Simulation summary

* Ta2W3 (No. 69), +2% [100] uniaxial strain: r2SCAN meta-GGA DOS within ~0.2 eV of E_F 0.571 states/eV per atom
* Ag (Fm-3m): revPBE cell volume per atom 18.4 Å³/atom; vs experiment: volume 17.06 Å³/atom (diffraction)
* InAlSb2 (No. 160): HSE06@PBE (remark: doubtful: differences from other cells or methods may come from unequal k-meshes, smearings or other settings) calculated direct gap E_g,dir 1.086 eV
* cubic antiperovskite Ca3SbN, -1% [110] uniaxial strain: DFT (PBE) (remark: without LO-TO splitting) highest Γ-point phonon frequency 325 cm-1
* zinc-blende GaP: GFN1-xTB (tight binding) empirical Vickers hardness estimate 6.000 GPa, polycrystalline longitudinal sound velocity 5.719 km/s, polycrystalline shear wave velocity 3.272 km/s, Debye temperature Θ_D from the average sound velocity 383.2 K; vs experiment: Knoop hardness 9.45 GPa (25 g load, varies by ±1550 MPa with indenter orientation), longitudinal speed of sound 6.3 km/s, transverse speed of sound 3.75 km/s, Debye temperature 446 K (sphalerite)
* Ca2LaGeP (No. 99): r2SCAN meta-GGA cell volume per atom 33.2 Å³/atom
* Hg3Se2Te (No. 156): Stillinger-Weber (force field) cell volume per atom 29.9 Å³/atom
* GaBNSb (No. 160): SevenNet-0 (machine-learned potential) arithmetic mean of the Voigt and Reuss shear moduli 15.82 GPa, E_Hill 42.73 GPa, c11 81.08 GPa, c12 53.31 GPa, c13 22.53 GPa, c33 75.68 GPa
* ZrSnSe4, sheet, -1.5% biaxial strain in its plane: PET-MAD-S 1.6 (machine-learned potential) ΔE vs. the undeformed cell 4.641 meV/atom, average in-plane stress (tensile positive) -1.193 N/m
* CdZnS2 (No. 156), under biaxial strain of +3% in the (10-10) plane, other dimensions fixed: vdW-DF-C09 average electron effective mass 0.13 m_0
* MgSnGe2N4 (Cm): PET-MAD-S 1.6 (machine-learned potential) E_form -0.18 eV atom⁻¹
* Ge2Si3C5 (No. 156), under biaxial strain of -3% in the (0001) plane: HSE06@PBE calculated band gap E_g 2.45 eV
* hexagonal perovskite CsMgCl3, +1.5% [0001] uniaxial strain: r2SCAN+rVV10 average electron effective mass 0.37 m_0
* arsenopyrite-type RuSbS, +0.75% [010] uniaxial strain: PET-MAD-S 1.6 (machine-learned potential) ΔE vs. the undeformed cell 0.881 meV/atom, uniaxial stress σ (positive in tension) 1.949 GPa
* RbF (Fm-3m), +2% uniaxial strain along [110]: PET-MAD-S 1.6 (machine-learned potential) ΔE vs. the undeformed cell 0.577 meV/atom, uniaxial stress σ (positive in tension) 0.462 GPa
* WP2 (Cmc21): DFT-LDA unit cell dimension a 3.133 Å, lattice parameter b 11.08 Å, c lattice constant 4.934 Å, density ρ 9.533 g/cm3, mean nearest-neighbor separation 2.256 Å, distance from tungsten to the closest atom in its first coordination shell 2.461 Å; vs experiment: a = 3.164, c = 4.98 Å (orthorhombic Cmc2_1, powder X-ray diffraction, on the paper's own axes), density 9.17 g/cm³ (MoP2 type)
* Cu2InAlSe4 (I-4), +3% uniaxial strain along [100], other dimensions held: DFT (PBEsol) (remark: doubtful: the gap is so narrow that the bands may be inverted) harmonic mean of the directional hole effective masses 0.145 m_0
* WZ InP: GFN1-xTB (tight binding) c44 20.33 GPa, Poisson's ratio (Hill) 0.332, empirical Vickers hardness estimate 3.860 GPa, polycrystalline longitudinal sound velocity 4.739 km/s, polycrystalline shear wave velocity 2.375 km/s, Debye temperature Θ_D from the average sound velocity 265.3 K; vs experiment: InP (F-43m): Poisson's ratio 0.36, microindentation hardness 4.3 GPa (300 K), longitudinal speed of sound 5.16 km/s; InP (cubic, F-43m): Debye temperature 420 K (300 K); InP (zincblende, F-43m): transverse speed of sound 3.103 km/s (300 K, one of two shear modes)
* Al (No. 139): EAM (force field) E − E_fcc 47.25 meV/atom
* LaRu3GeSi (No. 191): r2SCAN meta-GGA calculated band gap E_g 0.00 eV
* Sn2PbSiO8 (No. 3): RPBE+D3 (remark: doubtful: it includes the strain energy of another functional's geometry) E_form -1.50 eV atom⁻¹
* BaSrHf2O6 (No. 123), under biaxial strain of +1.5% in the (110) plane: DFT (PBEsol) cell volume per atom 14.3 Å³/atom
* Nb2Ru3 (R-3m): DFT (PBE) cell volume per atom 15.5 Å³/atom
* Zr3Si5Ge8 (No. 25): DFT (PBE) density ρ 4.321 g/cm3, mean nearest-neighbor separation 2.464 Å, unit cell dimension a 3.861 Å, lattice parameter b 7.869 Å, c lattice constant 12.59 Å, mean distance d_avg of the 4 nearest atoms from the Zr site 2.714 Å
* K5SCl3 (No. 189): DFT-LDA average electron effective mass 0.49 m_0
* Mg3CdZn4O8 (No. 6): r2SCAN meta-GGA calculated band gap E_g 1.72 eV
* LiAg7 (No. 225): GFN1-xTB (tight binding) (remark: without LO-TO splitting) highest Γ-point phonon frequency 210 cm-1
* Li2NiHfS4 (P2/m): DFT (PBE) lowest optical-branch frequency at the BZ center (negative for an imaginary mode) -86.50 cm-1
* Au2Bi5 (No. 139), external pressure of 8 GPa: DFT-LDA DOS within ~0.2 eV of E_F 0.514 states/eV per atom
* ZnHg5Te6 (No. 157): r2SCAN meta-GGA density ρ 7.395 g/cm3, mean nearest-neighbor separation 2.766 Å, unit cell dimension a 7.941 Å, c lattice constant 7.541 Å, mean distance d_avg of the 4 nearest atoms from the Hg site 2.847 Å
* ZnFeC2O6 (R-3): PET-OMat-S (machine-learned potential) lowest optical-branch frequency at the BZ center (negative for an imaginary mode) 161.2 cm-1
* Fe2Ni (No. 227): r2SCAN meta-GGA net magnetic moment μ 1.90 Bohr magnetons per atom